DFT results

With HSE06@PBE, we obtain for CsRbPdIBr₅ (Imm2) a calculated band gap of 1.09 eV.
With DFT (PBE), we obtain for Ni4Cd3Si3 (Pm) a density of states within about 0.2 eV of the Fermi level of 0.282 states/eV per atom.
With DFT (PBE), we obtain for MnAu (R-3m) (remark: not the ground state) a calculated band gap of 0.00 eV. Measurements on MnAu (phase not stated) find a band gap of 0 eV (metallic, no gap).
Calculations on YScInN₃ (P3m1) with DFT (PBEsol) (remark: doubtful) yield a hole mass (harmonic mean over directions) of 0.412 m_e.
Calculations on TiY₂Ge₂ (P4/mbm) with DFT (PBE) yield a formation energy of -0.73 eV/atom.
Calculations on titanium orthosilicate (Cmmm) with hybrid DFT (HSE06) yield a calculated band gap of 2.60 eV.
With DFT (PBE), we obtain for Rb₃Cl₂Br (P-6m2) a calculated smallest direct gap of 4.227 eV.
Calculations on trinickel silicide (Pm-3m) with DFT (PBEsol) (remark: without LO-TO splitting) yield a highest zone-center phonon frequency of 339 cm-1.
Calculations on Na₂TiMoO₆ (R3) ((0001) biaxial strain, ε = -3%) with DFT (LDA) yield a mean electron effective mass of 0.87 m_e.
With r²SCAN+rVV10, we obtain for GeBi₂Ga₂Te₇ (P3m1) (pressurized to 1.5 GPa) a lattice constant a of 4.150 Å, a density of 7.269 g/cm³, a mean distance to the nearest neighbour of 2.900 Å, a shortest distance from Bi to its first shell of neighbours of 3.019 Å, a longest distance from Bi to its first shell of neighbours of 3.225 Å and a change in volume of -4.251 %.
Calculations on iron sesquisulfide (R-3c) (+3% uniaxial strain parallel to [0001]) with DFT (PBEsol) yield an energy relative to the unstrained cell of 5.964 meV/atom and a uniaxial stress, positive in tension of 4.776 GPa.
With MACE-MPA-0 (machine-learned potential), we obtain for CsKFe₄As₄ (Cmmm) (-1.5% uniaxial strain parallel to [100]) an energy relative to the unstrained cell of 1.329 meV/atom and a uniaxial stress, positive in tension of -1.351 GPa.
Calculations on Li₅Sb (R32) ((0001) biaxial strain, ε = +0.8%) with PET-MAD-S 1.6 (machine-learned potential) yield an energy relative to the unstrained cell of 0.336 meV/atom and a mean in-plane stress, positive in tension of 0.368 GPa.
Calculations on InGa3Se3S (P3m1) with optB86b-vdW yield a hole mass (harmonic mean over directions) of 0.236 m_e.
With DFT (PBE), we obtain for SrLi₂Si₂ (I4/mmm) a volume of 21.2 Å³/atom.
Calculations on PtNi₃Al₄ (P4/mmm) ((001) biaxial strain, ε = +2.4%) with revPBE yield a density of states at the Fermi level of 0.398 states/eV per atom.
With DFT (PBE), we obtain for Mg₃N₂O₈ (P2₁/c) (+2% uniaxial strain parallel to [001]) a longest distance from Mg to its first shell of neighbours of 2.171 Å and a mean transverse strain of -0.415 %.
Calculations on alpha-GeTe (R3m) (-2.4% biaxial strain in the (10-10) plane) with DFT (PBE) yield a volume of 28.9 Å³/atom. When unstrained GeTe (Fm-3m) is measured, the volume is 27.27 Å³/atom (diffraction).
Calculations on a 2D sheet of NbSnS₄ with PW91 yield a density of states within about 0.2 eV of the Fermi level of 0.454 states/eV per atom.
With LDA (VWN), we obtain for In2ClI (Amm2) a calculated smallest direct gap of 1.207 eV.
With PET-OMAD-S (machine-learned potential), we obtain for ZrSi₂N₄ (Pm) (-1% uniaxial strain parallel to [100]) an energy relative to the unstrained cell of 0.461 meV/atom and a uniaxial stress, positive in tension of -1.216 GPa.
With optB86b-vdW, we obtain for ordered Hf₀.₂₅Zr₀.₇₅O₂ (Pmmm) (remark: doubtful) a hole mass (harmonic mean over directions) of 0.716 m_e.
Calculations on CoNiSi₂ (Pmn2₁) ((100) biaxial strain, ε = -1.5%) with DFT (PBE) yield a volume of 11.9 Å³/atom.
Calculations on Sb2O3 (P-3m1) with DFT (PBE) yield a mean electron effective mass of 0.24 m_e.
With DFT (PBEsol), we obtain for ordered Mg₀.₅Cd₀.₅S (R3m) ((0001) biaxial strain, ε = +1%) a strain normal to the (0001) plane of -0.884 %.
Calculations on rock-salt PbSe (Fm-3m) (-1% uniaxial strain along [111]) with GFN1-xTB (tight binding) yield a volume of 25.9 Å³/atom. In the lab, unstrained PbSe (Fm-3m) shows a volume of 28.71 Å³/atom (diffraction).
Calculations on TaTeF₂ (P4/mmm) with SevenNet-l3i5 (machine-learned potential) (remark: without LO-TO splitting) yield a highest zone-center phonon frequency of 476 cm-1.
Calculations on MnFeNi (Imm2) ((001) biaxial strain, ε = +2.4%) with vdW-DF-cx (remark: doubtful) yield a mean Fermi velocity of 2.217 10⁵ m/s.
Calculations on Sc₃AlIn₂N₆ (P31m) (constrained to the Ga₃AlIn₂N₆ lattice) with PBE0 yield a calculated smallest direct gap of 4.259 eV.
With DFT (PBE), we obtain for CsLiNb₂O₆ (P4/mmm) (remark: doubtful) a mean electron effective mass of 0.40 m_e.
With optB88-vdW, we obtain for titanium disulphide (P6₃mc) a bulk modulus of 44 GPa. As measured, TiS2 (P-3m1) has a bulk modulus of 45.9 GPa (by x-ray diffraction under pressure).
Calculations on Fe₇CoMnNi₅ (P4mm) with DFT (PBEsol) (remark: doubtful) yield a net magnetic moment of 1.32 μB/atom.